crystal, symmetry, case, method, remark, formation enthalpy [eV/atom], experimental value
orthorhombic SrSi6, Cmcm, -, DFT-PBE, doubtful: it includes the strain energy of another functional's geometry, -0.08, -
orthorhombic BiIr2NbS8, Pmn21, "isolated sheet, 1-layer", DFT (LDA), doubtful: it includes the strain energy of another functional's geometry, -0.58, -
alpha-titanium tribromide, -, -, DFT-r2SCAN, doubtful: it includes the strain energy of another functional's geometry, -1.57, "formation enthalpy = -131.5 kcal/mol, or -1.426 eV/atom (BiI3 type, 298 K)"
ferroelectric LiTaO3, R3c, -, RPBE, doubtful: it includes the strain energy of another functional's geometry, -2.57, "formation enthalpy = -1416 kJ/mol (rhombohedral, powder, 298 K, oxide melt solution calorimetry with thermochemical cycle)"
triclinic SiSSe, P1, -, MACE-MPA-0 (machine-learned potential), -, -0.52, -
ZrTaVSi6, P2, -, MACE-MPA-0 (machine-learned potential), -, -0.45, -
Mo3Se5S, -, isolated sheet, DFT-PBE, -, -0.72, -
tetragonal ordered Hg0.5Cd0.5Te, I-42d, -, DFT-r2SCAN, doubtful: it includes the strain energy of another functional's geometry, -0.37, -
monoclinic GeSn2SiO8, P2/m, -, DFT-PBEsol, -, -1.91, -
monoclinic ordered Ga0.4Al0.6, C2/m, -, DFT-r2SCAN, doubtful: it includes the strain energy of another functional's geometry, 0.08, -
monoclinic Bi2Sb2SeTe5, C2/m, -, PBE+D3(BJ), -, -0.20, -
β-quartz germanium dioxide, -, -, DFT-r2SCAN, doubtful: it includes the strain energy of another functional's geometry, -1.64, "GeO2 (hexagonal, P3121): formation enthalpy = -1.917 eV/atom"